Computed values

At the r2SCAN level, Tl2Pd3Se4 (space group Fmmm) shows a volume per atom of 24.7 Å³ per atom.
According to r2SCAN, ordered TiGe0.75Si0.25 (space group P2_1/m) has a ρ_calc of 5.81 g cm⁻³, an E_hull (compound itself excluded from the hull) of 32 meV/atom, a cohesive energy per atom of 5.04 eV atom⁻¹ and a DOS at EF of 0.22 per eV per atom.
At the r2SCAN+U level, lithium chromium pyrophosphate (LiCrP2O7) (space group C2) (remark: without LO-TO splitting) shows an ω_max(Γ) of 1148 cm-1.
At the r2SCAN level, beta-Mn-type W3Al2C shows a net magnetization of 0.00 Bohr magnetons per atom.
At the r2SCAN+rVV10 level, Mg2CdZnS4 (space group Pmn2_1) shows a ρ_calc of 3.31 g cm⁻³, an E_hull (compound itself excluded from the hull) of 32 meV/atom and a cohesive energy per atom of 3.63 eV atom⁻¹.
According to HSE06, Na4Sr2TiAs4 (space group Cc) has a calculated smallest valence-to-conduction band separation at the same k-point of 1.94 eV, a ρ_calc of 3.39 g cm⁻³ and an E_hull (compound itself excluded from the hull) of -19 meV/atom.
According to AMSET without the carriers' screening of phonons (r2SCAN's bands fitted to HSE06's, with spin-orbit coupling), InSbS3 (space group P2_1/m) has a μe (AMSET, 600 K) of 22 cm2/V·s, an n-type PF_max at 600 K calculated with AMSET of 5.4 μW/(cm K²), a Seebeck coefficient calculated with AMSET at 600 K and an electron concentration of 10¹⁹ cm⁻³ of -310 uV/K, a peak dimensionless figure of merit for electron carriers at 600 K with an assumed phonon thermal conductivity κph of 0.27, an electron drift mobility along the second-best axis at T = 600 K from AMSET of 10 cm2/V·s and a Fröhlich scattering rate for electrons in the pristine material at 600 K of 190.6 per ps.
According to the Boltzmann equation for a metal (on r2SCAN's electron-phonon coupling, with PBEsol's spin-orbit correction), Ta2Nb2C3 (space group C2/m) has an electron λ_mfp (300 K, r2SCAN, any SOC correction applied) of 6.5 nm, a phonon-limited electrical resistivity at 300 K of 24.54 μΩ·cm, a 300 K resistivity of 8-nm-wide square nanowires from r2SCAN, corrected for spin-orbit interaction where applicable of 37.1 μΩ·cm, a Drude relaxation time at 300 K (r2SCAN, with any spin-orbit correction) of 11.3 fs, a maximum-to-minimum directional resistivity ratio from r2SCAN with any spin-orbit coupling correction of 1.24 and a minimum over directions of the phonon-limited resistivity ρ at 300 K (r2SCAN, with SOC correction if any) of 22.35 μΩ·cm.
At the optB86b-vdW level, HgSbP (space group P3m1) shows an E_form of 0.11 eV atom⁻¹.
According to HSE06, bismuth indate (BiInO3) (space group Pcca) has a volume per atom of 15.8 Å³ per atom. Measurements on BiInO3 (Pna21) find a volume of 13.99 Å³/atom (diffraction).
At the Boltzmann equation in PET-OMAD, on a structure that the potential relaxed and DFT didn't level, In7Te10 (space group R32) (temperature: 300) shows an off-diagonal fraction κOD/κL at 300 K (phonon Boltzmann transport, MLFF) of 20.45 %, a four-phonon scattering rate normalized to the total rate for heat-carrying phonons at 300 K (BTE with MLP force constants) of 15.5 %, a phonon mean free path at 50% cumulative lattice thermal conductivity at 300 K (BTE, machine-learning potential) of 33.2 nm, a κ_lat (a axis, 300 K, MLIP-BTE) of 0.34 W m-1 K-1, a κ_lat along the b axis at 300 K from the phonon Boltzmann equation with a machine-learned potential of 0.34 W m-1 K-1 and a c-axis κ_lat at 300 K from Boltzmann transport with a machine-learned force field of 0.56 W m-1 K-1.
According to Boltzmann equation in r2SCAN+U, Ni4Nb2O9 (space group P-3c1) has a relative contribution of phonon coherences to the lattice thermal conductivity at 300 K (BTE, r2SCAN+U) of 7.71 % and a mean phonon Γ/ω at 300 K (r2SCAN+U BTE) of 2.34 %.
According to r2SCAN+U, CoSn(BO3)2 (space group R-3) (remark: the magnetic order is undecided) has a net magnetization of 0.30 Bohr magnetons per atom. Experiment gives CoSn(BO3)2 (R-3) a saturation moment per atom of 0.213 μB (powder, in a saturating field, 1.8 K, saturation magnetization in fields up to 14 T).
According to phonons alone in r2SCAN, at 300 K, ScIn2S4 (space group R-3m) has an electron λ_mfp (300 K, r2SCAN, any SOC correction applied) of 1.2 nm and an intrinsic (phonon-limited) resistivity ρe-ph at T = 300 K (r²SCAN plus SOC correction, if any) of 300.47 μΩ·cm.
At the phonons alone in r2SCAN, at 300 K level, Sc4TiN5 (space group I4/m) (spin-orbit: if heavy) shows an intrinsic (phonon-limited) resistivity ρe-ph at T = 300 K (r²SCAN plus SOC correction, if any) of 21.19 μΩ·cm and an electron λ_mfp (300 K, r2SCAN, any SOC correction applied) of 10.1 nm.
According to phonons at Γ and the response to a field (r2SCAN), ordered Mg0.25Zn0.75Te (space group I-42m) (temperature: 300, bands: hse06, carriers: electrons, doping: 18) has a static dielectric constant used in AMSET of 9.7 and an effective polar optical phonon energy ħω_po of 27 meV.